DFT results

MoSiGe (#153) (biaxial ε∥ = +1.5%, (11-20) plane) was studied in PET-MAD-S 1.6 (machine-learned potential), where its volume per atom equals 14.4 Å^3/atom.

MnP-type WP was studied in mBEEF, where its volume per atom equals 14.1 Å^3/atom. Experimentally, WP (Pnma) has a volume of 14.39 Å³/atom (diffraction).

PbSi4O9 (#5) was studied in DFT (PBEsol), where its volume per atom equals 11.1 Å^3/atom.

C2H7N3O2 (#2) was studied in HSE06+D3, where its volume per atom equals 7.8 Å^3/atom. Measurements on it find a volume of 7.98 Å³/atom (293 K, diffraction).

ScAuHg (#123) was studied in PET-OMAD-S (machine-learned potential), where its volume per atom equals 19.1 Å^3/atom.

TaP (#109) (biaxial ε∥ = -1.5%, (100) plane) was studied in MACE-MPA-0 (machine-learned potential), where its volume per atom equals 15.2 Å^3/atom.

NiAl7 (I4/mmm) was studied in DFT (r2SCAN), where its volume per atom equals 14.8 Å^3/atom.

Within DFT (PBEsol), Ba2In7Sn (#115) (ε_[110] = -1%, uniaxial) is found to have a volume per atom of 29.5 Å^3/atom.